Compound & Space group & System & Method & Remark & Result & experiment \\
\hline
Cu$_{2}$Ga$_{2}$InAlO$_{8}$ & Pm & - & GGA-PBE & - & mean distance from In to its 6 nearest neighbours 2.242 Å; mean distance from Al to its 6 nearest neighbours 2.016 Å & - \\
Co2C & Pnnm & (100) surface, 4.3 Å film & GGA-PBEsol & - & magnetic moment 0.5 μB/atom & - \\
KLiAgI3 & Pmm2 & - & HSE06@PBE & - & calculated widest gap near the Fermi level 3.608 eV; calculated gap between filled and empty levels 3.608 eV & - \\
W$_{4}$Re$_{3}$ & I4mm, no. 107 & - & PET-OMat-S (machine-learned potential) & - & shear modulus (Hill average) 129.6 GPa; Young's modulus (Hill average) 340.0 GPa; elastic constant C11 452.2 GPa; elastic constant C12 223.4 GPa; elastic constant C13 230.1 GPa; elastic constant C33 442.0 GPa & - \\
silicon nitride & - & (0001) slab, about 7 Å thick & GGA-PBEsol & - & ionization potential 5.8 eV & - \\
Ru2Al3 & I4/mmm & Ge substituting for Al (next to 9 Al and 5 Ru), 1 in 15 & GGA-PBEsol & - & lattice constant a 3.076 Å; lattice constant c 14.22 Å; mean distance from the doped site to its 14 nearest neighbours 2.769 Å; change in volume per atom 0.042 % & - \\
AlB2-type niobium diboride & P6/mmm, no. 191 & neutral Vac$_{\mathrm{B}}$, 24-atom cell & SCAN & - & density of states within about 0.4 eV of the Fermi level 0.262 states/eV per atom & - \\
indium monosulfide & - & neutral Vac$_{\mathrm{In}}$ in a sheet, 36-atom cell & HSE06 & doubtful & net spin moment of the cell 1 μB & - \\
TiMoSi4 & F222 & (110) surface, 4.0 Å film & GGA-PBEsol & doubtful: it includes the strain energy of another functional's geometry & surface energy 2.2 J/m2 & - \\
2H-tungsten telluride & - & nanosheet, 2 layers & rev-vdW-DF2 & - & cleavage energy 0.4 J/m2 & - \\
aluminum antimonide & P3m1, no. 156 & Sn$_{\mathrm{Al}}$, 1 in 18 & GGA-PBE & doubtful & substitution energy 1.0 eV & - \\
In2GaAlAsP3 & Pmm2 & - & PET-OMat-S (machine-learned potential) & - & shear modulus (Hill average) 35.84 GPa; Young's modulus (Hill average) 90.68 GPa; energy of mixing from In2GaAlAs4 and In2GaAlP4 in the Pmm2 structure 9.156 meV/atom; Poisson's ratio (Hill average) 0.265; Vickers hardness (empirical estimate) 5.412 GPa; longitudinal speed of sound in a polycrystal 5.141 km/s & - \\
Zr$_{2}$Ti$_{2}$VN$_{5}$ & Imm2, no. 44 & - & PET-OMat-S (machine-learned potential) & - & shear modulus (Hill average) 113.5 GPa; Young's modulus (Hill average) 294.3 GPa; Poisson's ratio (Hill average) 0.297; longitudinal speed of sound in a polycrystal 7.919 km/s; transverse speed of sound in a polycrystal 4.259 km/s; elastic Debye temperature 644.6 K & - \\
TiSiO4 & Cmmm & (100) surface, 6.2 Å film & GGA-PBE & - & electron affinity 4.6 eV & - \\
Ni$_{2}$Cu$_{3}$ & Immm, no. 71 & (001) surface, 6.2 Å film & EAM (force field) & - & surface energy 2.5 J/m2 & - \\
ordered AlSb$_{0.25}$As$_{0.75}$ & P-43m, no. 215 & P$_{\mathrm{Sb}}$, 1 in 4 & r²SCAN & - & lattice constant a 5.758 Å; mean distance from the doped site to its 4 nearest neighbours 2.386 Å; change in volume per atom -2.394 % & - \\
ordered Hf$_{0.5}$Ti$_{0.5}$O$_{2}$ & I-4m2, no. 119 & - & HSE06 & - & calculated smallest direct gap 3.908 eV & - \\
rock salt lead(II) telluride & - & P$_{\mathrm{Te}}$, 1 in 16 & GGA-PBEsol & doubtful & substitution energy 1.4 eV & - \\
Ni$_{2}$In$_{3}$ & P-3m1, no. 164 & - & GGA-PBE & - & lattice constant a 4.432 Å; lattice constant c 5.369 Å & a = 4.39 Å (experimental value quoted from a crystallographic compilation) \\
Cr3AlO4Cl4 & - & neutral Cr vacancy (6-fold site) in a sheet, 24-atom cell & r²SCAN & - & net spin moment of the cell 12 μB; largest spin moment on one atom 2.600 μB & - \\
wurtzite aluminum arsenide & - & (11-20) surface, 12.0 Å film & PET-OMat-S+D3(BJ) (machine-learned potential) & - & surface energy 0.9 J/m2 & - \\
Hf$_{3}$MoN$_{4}$ & Pmn2$_{1}$, no. 31 & - & LDA & - & calculated band gap 0.0 eV & - \\
ScGe$_{2}$SbTe$_{5}$ & P3m1, no. 156 & Tl$_{\mathrm{Ge}}$ (site 1 of 2), 25% Tl & rev-vdW-DF2 & - & lattice constant a 4.200 Å; lattice constant c 17.61 Å; mean distance from the doped site to its 6 nearest neighbours 3.359 Å; change in volume per atom 2.538 % & - \\
Pt$_{3}$S$_{2}$Se$_{4}$ & P3m1, no. 156 & neutral Vac$_{\mathrm{Pt}}$ (site 3 of 3), 36-atom cell & optB88-vdW & - & density of states within about 0.4 eV of the Fermi level 0.380 states/eV per atom & - \\